{"formula": "Mg13AlTe7Se7", "sg": "R3", "xc": "HSEsol", "density [g/cc]": 3.66, "energy relative to competing phases [meV per atom]": 79}
{"formula": "AlSi12C12NH", "sg": "P-3m1", "xc": "r²SCAN+rVV10", "atomic volume [A^3/atom]": 10}
{"formula": "ZnPa2O6", "sg": "P-31m", "xc": "r²SCANh", "calculated band gap [eV]": 4.2}
{"formula": "La12Cu11AuO36", "sg": "P-1", "xc": "DFT (r2SCAN)", "maximum atomic magnetic moment μ_max [μ_B]": 0.72, "saturation magnetization [T]": 0.00, "abs(P(E_F)) [%]": 57}
{"formula": "(001)-oriented Pd19Tl5 surface", "sg": "Pmm2", "xc": "RPBE", "remark": "on the Pd5Tl side of (001), next to Pd", "dissociative adsorption barrier of gas-phase H2O (RPBE) [eV]": 0.80, "dissociation barrier of adsorbed H2O (RPBE) [eV]": 0.92, "H2O dissociation TS energy (RPBE) [eV]": 0.80, "RPBE dissociative adsorption energy of H2O (adjacent fragments) [eV]": 0.25}
{"formula": "Ba3Ir2O9", "sg": "P-3m1", "case": "ion: Cu, by: interstitial, directions: 1", "xc": "r²SCAN (on a learned potential's structures, which DFT didn't relax again where its forces were small, with any size correction from that potential's own relaxations)", "migration energy E_m of Cu_i along the easiest route [eV]": 2.47}
{"formula": "RbGaC9Te2", "sg": "Fmmm", "xc": "DFT (r2SCAN)", "density [g/cc]": 3.42, "energy relative to competing phases [meV per atom]": 47, "atomisation energy per atom [eV atom⁻¹]": 6.12, "D(E_F) [per eV per atom]": 0.02}
{"formula": "Ca3(PO4)2", "sg": "R-3", "xc": "DFT (r2SCAN)", "atomic volume [A^3/atom]": 11, "experimental value": "Ca3(PO4)2 (R-3m): volume 11.42 Å³/atom (diffraction)"}
{"formula": "(10-10)-oriented La5Si3 surface", "sg": "P63/mcm", "xc": "DFT (r2SCAN)", "specific surface energy [J m-2]": 0.9}
{"formula": "(311)-oriented TiSn2O6 surface", "sg": "Pbcn", "xc": "DFT (r2SCAN)", "specific surface energy [J m-2]": 1.3}
{"formula": "Sc5ZrGe3Se3", "sg": "Cm", "xc": "hybrid DFT (HSE06)", "calculated band gap [eV]": 0.0}
{"formula": "ordered Mg0.5Cd0.5Se0.5S0.5", "sg": "P3m1", "xc": "r²SCAN+rVV10", "rigidity modulus [GPa]": 17, "Young's modulus E [GPa]": 45}
{"formula": "Cu2Sc5Te8", "sg": "R-3m", "xc": "rev-vdW-DF2", "magnetic moment [μ_B/atom]": 0.0}
{"formula": "Ni(NO3)2", "sg": "R-3", "xc": "r²SCAN+U+rVV10", "density [g/cc]": 3.25, "energy relative to competing phases [meV per atom]": 9}
{"formula": "(10-14)-oriented MgPt3Al4 surface", "sg": "R-3m", "xc": "DFT (r2SCAN)", "specific surface energy [J m-2]": 1.2}
{"formula": "Mg11Fe4O15", "sg": "Immm", "xc": "DFT (r2SCAN)", "maximum atomic magnetic moment μ_max [μ_B]": 3.42, "saturation magnetization [T]": 0.00, "energy by which FM order is favored over the best competing order [meV per magnetic atom]": -12}
{"formula": "InGaN2", "sg": "P-4m2", "xc": "hybrid DFT (HSE06)", "calculated band gap [eV]": 1.0, "experimental value": "In0.5Ga0.5N (alloy, wurtzite, P63mc): band gap 1.75 eV (film, 295 K, optical absorption)"}
{"formula": "Sr3Rh3Zn", "sg": "Cmcm", "xc": "r²SCAN+rVV10", "magnetic moment [μ_B/atom]": 0.0}
{"formula": "cubic MoF6", "sg": "Im-3m", "xc": "optB86b-vdW", "magnetic moment [μ_B/atom]": 0.0}
{"formula": "(112)-oriented BaBr2F8 surface", "sg": "I-4", "xc": "DFT (r2SCAN)", "specific surface energy [J m-2]": 0.3}
{"formula": "CuAl2VN4", "sg": "Pmn21", "xc": "hybrid DFT (HSE06)", "calculated band gap [eV]": 2.2}
{"formula": "BaTi10Tc8Ge2", "sg": "P4/nmm", "xc": "DFT (r2SCAN)", "E_surf for the lowest-energy termination of the most easily formed face [J m-2]": 0.19, "WF of the most easily formed facet in its most stable termination [eV]": 2.40}
{"formula": "CdSbP", "sg": "C2", "xc": "hybrid DFT (HSE06)", "calculated band gap [eV]": 0.8}
{"formula": "Lu7GeNb7WO32", "sg": "P2", "xc": "DFT (r2SCAN)", "atomic volume [A^3/atom]": 12}